PBE run on In5Ga2PAs6 [R3m] (remark: doubtful: it includes the strain energy of another functional's geometry) finished: E_f = -0.3 eV/atom
PBE run on niobium tetratelluride (NbTe4) [P4/mcc, No. 124] finished: second-order elastic constant C44 = 12.18 GPa
PET-MAD-S 1.6 (machine-learned potential) run on Ga7AlSb8 [Pmm2], -1.6% biaxial strain in the (001) plane finished: strain-induced change in total energy = 3.537 meV/atom, mean biaxial stress (tension positive) = -1.251 GPa
optB88-vdW run on yttrium lutetium scandium oxide YLu2ScO6 [R3, No. 146], +0.5% isotropic strain within the (11-20) plane finished: calculated lowest direct band-gap energy E_dir = 4.210 eV
LDA run on AlAuSeTe [Pmm2, No. 25], under 8 GPa finished: calculated E_gap = 0.0 eV
LDA run on COPbSn [P3m1, No. 156] (remark: without LO-TO splitting) finished: highest Γ-point phonon frequency = 630 cm-1
PBE run on lithium silver indium silicide Li4AgInSi2 [R-3m, No. 166] (remark: doubtful: it includes the strain energy of another functional's geometry) finished: E_f = -0.1 eV/atom
PBE run on Al2ClN, 2D sheet finished: CBM depth below vacuum = 2.9 eV
PBE run on zirconia (ZrO2) [C2/m, No. 12] finished: total energy with respect to the Pnma structure = -73.11 meV/atom
PET-MAD-S 1.6 (machine-learned potential) run on Al3NP2 [P3m1, No. 156] finished: E_f = -0.7 eV/atom
GFN1-xTB (tight binding) run on SnSi7 [R3], on the lattice of GeSi7 finished: density of states within about 0.2 eV of the Fermi energy = 0.147 states/eV per atom
PBEsol run on WNi [R-3m] finished: V/N = 13 Å³/atom
r²SCAN run on GeMoSi3W [Cm, No. 8] finished: density of states within about 0.2 eV of the Fermi energy = 0.077 states/eV per atom
TPSS run on O4SiSn [F-43m, No. 216] finished: calculated lowest direct band-gap energy E_dir = 3.033 eV
vdW-DF-C09 run on BaO6SrTiZr [Pmm2, No. 25], +1.5% strain along the [001] axis, no transverse cell relaxation finished: strain-induced change in total energy = 2.058 meV/atom, axial stress under uniaxial loading (tensile positive) = 3.191 GPa
PET-MAD-S 1.6 (machine-learned potential) run on GeO8Si3 [Fmm2, No. 42] finished: V/N = 18 Å³/atom
HSE06 run on iron oxide Fe4O5 [Cmcm, No. 63] finished: magnetization M = 1.6 μB per atom
PBE run on delta-molybdenum mononitride [P63mc, No. 186], ε_[0001] = +1.5%, uniaxial finished: lattice parameter a = 5.720 Å, c-axis lattice parameter = 5.757 Å, ρ = 8.955 g/cm^3, average distance from each atom to its closest neighbor = 2.156 Å, smallest first-neighbour distance of nitrogen = 2.138 Å, maximum first-shell bond length around nitrogen = 2.244 Å; vs lab value: unstrained MoN (P63mc): a = 5.737, c = 5.619 Å (diffraction); unstrained MoN (phase not stated): density = 9180 kg/m³
LDA (VWN) run on Mg2ZnCl6 [C2/m], -1% biaxial strain in the (001) plane finished: calculated E_gap = 4.4 eV
PBE run on Ca3CrReSe7 [I4mm] (remark: doubtful: it includes the strain energy of another functional's geometry) finished: E_f = -0.8 eV/atom
PBE run on α-bismuth triborate finished: lattice parameter a = 6.883 Å, b-axis lattice constant = 5.580 Å, c-axis lattice parameter = 6.697 Å, ρ = 4.512 g/cm^3, average distance from each atom to its closest neighbor = 1.457 Å, conventional unit cell angle β = 105.1 °; vs lab value: a = 7.116, b = 4.993, c = 6.508 Å (monoclinic, crystal structure from earlier work, on the paper's own axes), density = 5.033 g/cm³ (α, single crystal)
r²SCAN run on CoFe intermetallic [C2/m, No. 12] finished: magnetization M = 2.3 μB per atom; vs lab value: CoFe (Pm-3m): saturation moment per atom = 2.4 μB (nearly complete atomic order)
r²SCAN run on strontium calcium titanium oxide SrCaTi2O6 [I-42m, No. 121] finished: lowest optical phonon frequency at Γ (imaginary shown as negative) = -91.63 cm-1, mean electronic dielectric constant ε_∞ = 5.652, long-wavelength index of refraction (isotropic average) = 2.377, birefringence Δn (n_e − n_o) = 0.012
r2SCAN+rVV10 run on InGaAl2S6 [R3] finished: calculated lowest direct band-gap energy E_dir = 2.028 eV
PBEsol run on bismuth gallium sulfide BiGaS3 [R3c, No. 161], under 0.5 GPa finished: lattice parameter a = 6.680 Å, c-axis lattice parameter = 16.83 Å, ρ = 5.742 g/cm^3, average distance from each atom to its closest neighbor = 2.446 Å, mean distance between the gallium site and the 6 closest atoms = 2.488 Å
LDA run on chromatite (calcium chromate), -1.5% isotropic strain within the (001) plane finished: calculated E_gap = 2.1 eV
PBEsol run on scandium indium nitride Sc3In2N5 [R-3m, No. 166] finished: lattice parameter a = 3.222 Å, c-axis lattice parameter = 39.18 Å, ρ = 6.147 g/cm^3, average distance from each atom to its closest neighbor = 2.262 Å
Stillinger-Weber (force field) run on HgTe [F-43m] (remark: without LO-TO splitting) finished: highest Γ-point phonon frequency = 171 cm-1; vs lab value: HgTe (zinc blende, F-43m): highest zone-centre phonon = 116 cm⁻¹ (film, 1.5 K, resonant Raman scattering)
r²SCAN run on silica (SiO2) [Pccn, No. 56] finished: m_e* = 0.52 m_e; vs lab value: SiO2 (amorphous): electron mass = 0.5 m_e (film, tunnelling effective mass, thermally grown thin oxide, Fowler-Nordheim tunnelling)
SevenNet-l3i5 (machine-learned potential) run on BaO8Sc2Si2 [P-3, No. 147] finished: E_f = -3.1 eV/atom
PET-OMAD-S (machine-learned potential) run on zircon-type lanthanum phosphate (remark: without LO-TO splitting) finished: highest Γ-point phonon frequency = 988 cm-1; vs lab value: LaPO4 (P21/c): highest zone-centre phonon = 1092 cm⁻¹ (powder, 295 K, infrared absorption)
rev-vdW-DF2 run on Fe3SSe2 [P4/nmm, No. 129], +1.6% (001) biaxial strain, out-of-plane dimension fixed finished: magnetization M = 0.0 μB per atom